Computed values

crystal & symmetry & system & functional & result & expt. \\
\hline
ordered NbAs0.25P0.75 & C2, monoclinic & - & DFT (PBEsol) & lattice parameter along the a axis 4.738 Å; lattice parameter b 11.36 Å; cell parameter along the c axis 4.737 Å; crystal density 7.028 g/cm³; average nearest-neighbor distance ⟨dNN⟩ 2.525 Å; β angle of the conventional unit cell 90.45 degrees & - \\
PtAgCu4 & Pm, monoclinic & (001) in-plane biaxial strain of -0.5% & DFT (PBEsol) & lattice parameter along the a axis 4.402 Å; lattice parameter b 2.724 Å; cell parameter along the c axis 6.441 Å; crystal density 12.03 g/cm³; average nearest-neighbor distance ⟨dNN⟩ 2.540 Å; shortest bond length from Pt to its first coordination sphere 2.578 Å & - \\
AgCu3As4S4 & Pm, monoclinic & (001) in-plane biaxial strain of -3% & DFT (PBEsol) & lattice parameter along the a axis 5.329 Å; lattice parameter b 3.680 Å; cell parameter along the c axis 11.75 Å; crystal density 5.236 g/cm³; average nearest-neighbor distance ⟨dNN⟩ 2.266 Å; shortest bond length from Cu to its first coordination sphere 2.230 Å & - \\
B2 ScAg & - & - & DFT (PBEsol) & lattice parameter along the a axis 3.385 Å; crystal density 6.545 g/cm³; average nearest-neighbor distance ⟨dNN⟩ 2.931 Å & a = 3.412 Å (diffraction) \\
Ca2BiTaO6 & I4/m, tetragonal & at 10 GPa & DFT (PBE) & lattice parameter along the a axis 5.676 Å; cell parameter along the c axis 8.363 Å; crystal density 6.978 g/cm³; average nearest-neighbor distance ⟨dNN⟩ 2.092 Å; shortest bond length from O to its first coordination sphere 1.959 Å; longest O bond length in the first coordination shell 1.978 Å & - \\
Nb6BiSb & Pm-3, cubic & - & DFT (PBEsol) & lattice parameter along the a axis 5.267 Å; crystal density 10.10 g/cm³; average nearest-neighbor distance ⟨dNN⟩ 2.689 Å; shortest bond length from Bi to its first coordination sphere 2.951 Å; longest Bi bond length in the first coordination shell 2.951 Å & - \\
AlBAs2 & P-3m1, trigonal & - & PBE+D3(BJ) & lattice parameter along the a axis 3.405 Å; cell parameter along the c axis 13.85 Å; crystal density 4.480 g/cm³; average nearest-neighbor distance ⟨dNN⟩ 2.171 Å & - \\
Ni2SbAsO6 & Cmcm, orthorhombic & - & PBE+U & lattice parameter along the a axis 7.908 Å; lattice parameter b 12.38 Å; cell parameter along the c axis 5.362 Å & - \\
InGa2AlAs4 & Cm, monoclinic & -1.5% axial strain in the [001] direction & DFT-LDA & lattice parameter along the a axis 13.46 Å; lattice parameter b 4.068 Å; cell parameter along the c axis 6.913 Å; crystal density 5.179 g/cm³; average nearest-neighbor distance ⟨dNN⟩ 2.443 Å; shortest bond length from As to its first coordination sphere 2.397 Å & - \\
Co4GaGe3 & Pmc21, orthorhombic & - & DFT (PBE) & lattice parameter along the a axis 3.794 Å; lattice parameter b 11.27 Å; cell parameter along the c axis 4.974 Å; crystal density 8.169 g/cm³; average nearest-neighbor distance ⟨dNN⟩ 2.393 Å; shortest bond length from Ga to its first coordination sphere 2.413 Å & - \\
CaZrTa2O8 & C2, monoclinic & - & DFT (PBEsol) & lattice parameter along the a axis 6.818 Å; lattice parameter b 10.73 Å; cell parameter along the c axis 4.994 Å; crystal density 7.421 g/cm³; average nearest-neighbor distance ⟨dNN⟩ 1.960 Å; β angle of the conventional unit cell 130.5 degrees & - \\
Na4AgCl5 & Immm, orthorhombic & -0.5% axial strain in the [010] direction & DFT (PBE) & lattice parameter along the a axis 4.027 Å; lattice parameter b 5.635 Å; cell parameter along the c axis 20.00 Å; crystal density 2.759 g/cm³; average nearest-neighbor distance ⟨dNN⟩ 2.818 Å; shortest bond length from Na to its first coordination sphere 2.818 Å & - \\
WC-type niobium mononitride & - & - & r2SCAN meta-GGA & lattice parameter along the a axis 2.953 Å; cell parameter along the c axis 2.876 Å; crystal density 8.174 g/cm³; average nearest-neighbor distance ⟨dNN⟩ 2.230 Å; shortest bond length from N to its first coordination sphere 2.230 Å; longest N bond length in the first coordination shell 2.230 Å & a = 2.94, c = 2.79 Å (diffraction); NbN (cubic, Fm-3m): density 8310 kg/m³ \\
ZrTaW2N4 & P2/m, monoclinic & at 2.5 GPa & r2SCAN meta-GGA & lattice parameter along the a axis 5.414 Å; lattice parameter b 3.184 Å; cell parameter along the c axis 5.279 Å; crystal density 13.56 g/cm³; average nearest-neighbor distance ⟨dNN⟩ 2.180 Å; avg. NN distance at the Zr site (6 neighbors) 2.239 Å & - \\
ordered WS1.25Se0.75 & Pm, monoclinic & Pm-ordered, unlike-pair fraction 45% & PBE+D3(BJ) & lattice parameter along the a axis 5.538 Å; lattice parameter b 3.201 Å; cell parameter along the c axis 12.44 Å; crystal density 8.526 g/cm³; average nearest-neighbor distance ⟨dNN⟩ 2.438 Å; β angle of the conventional unit cell 90.45 degrees & - \\
ordered MoS1.5Se0.5 & - & two-dimensional crystal & r2SCAN meta-GGA & lattice parameter along the a axis 3.216 Å; lattice parameter b 5.567 Å; average nearest-neighbor distance ⟨dNN⟩ 2.424 Å; thickness between the outermost atoms 3.259 Å; shortest bond length from Se to its first coordination sphere 2.527 Å; longest Se bond length in the first coordination shell 2.532 Å & - \\
Li2TaNbO6 & R3, rhombohedral & +1.6% axial strain in the [1-100] direction & DFT (PBEsol) & lattice parameter along the a axis 5.196 Å; cell parameter along the c axis 13.74 Å; crystal density 6.006 g/cm³; average nearest-neighbor distance ⟨dNN⟩ 1.932 Å; shortest bond length from Li to its first coordination sphere 2.038 Å; longest Li bond length in the first coordination shell 2.307 Å & - \\
ordered Mg0.2Zn0.8O & R3m, rhombohedral & - & DFT (PBEsol) & lattice parameter along the a axis 3.223 Å; cell parameter along the c axis 39.32 Å; crystal density 5.153 g/cm³; average nearest-neighbor distance ⟨dNN⟩ 1.969 Å; shortest bond length from Zn to its first coordination sphere 1.967 Å; longest Zn bond length in the first coordination shell 1.977 Å & - \\
CuPt & P4/mmm, tetragonal & - & DFT (PBE) & lattice parameter along the a axis 2.770 Å; cell parameter along the c axis 3.632 Å; crystal density 15.41 g/cm³; average nearest-neighbor distance ⟨dNN⟩ 2.671 Å; shortest bond length from Pt to its first coordination sphere 2.671 Å; longest Pt bond length in the first coordination shell 2.770 Å & CuPt (rhombohedral mineral, R-3m): density 15.63 g/cm³ (calculated from X-ray cell) \\
yttrium orthoaluminate & Imma, orthorhombic & -1.5% axial strain in the [100] direction & r2SCAN meta-GGA & lattice parameter along the a axis 5.124 Å; lattice parameter b 7.442 Å; cell parameter along the c axis 5.255 Å; crystal density 5.433 g/cm³; average nearest-neighbor distance ⟨dNN⟩ 1.951 Å; shortest bond length from Al to its first coordination sphere 1.869 Å & YAlO3 (orthorhombic, Pnma): density 5.35 g/cm³ (single crystal, undoped) \\
AgCuS2 & P21/c, monoclinic & (001) in-plane biaxial strain of -1.2% & DFT (PBE) & lattice parameter along the a axis 5.510 Å; lattice parameter b 4.707 Å; cell parameter along the c axis 6.177 Å; crystal density 4.978 g/cm³; average nearest-neighbor distance ⟨dNN⟩ 2.323 Å; shortest bond length from Ag to its first coordination sphere 2.451 Å & - \\
NbMo3S3Se2Te3 & Pm, monoclinic & +2.25% axial strain in the [100] direction & PBE+D3(BJ) & lattice parameter along the a axis 5.898 Å; lattice parameter b 3.256 Å; cell parameter along the c axis 13.10 Å; crystal density 6.724 g/cm³; average nearest-neighbor distance ⟨dNN⟩ 2.516 Å; shortest bond length from Se to its first coordination sphere 2.522 Å & - \\
ordered Ge0.625Si0.375 & P3m1, trigonal & (0001) in-plane biaxial strain of -1.2% & r2SCAN meta-GGA & lattice parameter along the a axis 3.889 Å; cell parameter along the c axis 25.95 Å; crystal density 4.372 g/cm³; average nearest-neighbor distance ⟨dNN⟩ 2.388 Å; shortest bond length from Si to its first coordination sphere 2.353 Å; longest Si bond length in the first coordination shell 2.415 Å & - \\
KSnS2 & R-3m & +2% uniaxial strain along [0001] & DFT (PBEsol) & lattice parameter along the a axis 3.915 Å; cell parameter along the c axis 22.57 Å; crystal density 3.692 g/cm³; average nearest-neighbor distance ⟨dNN⟩ 2.839 Å; shortest bond length from K to its first coordination sphere 3.181 Å; longest K bond length in the first coordination shell 3.181 Å & unstrained KSnS2 (R-3m): a = 3.67, c = 25.61 Å (diffraction) \\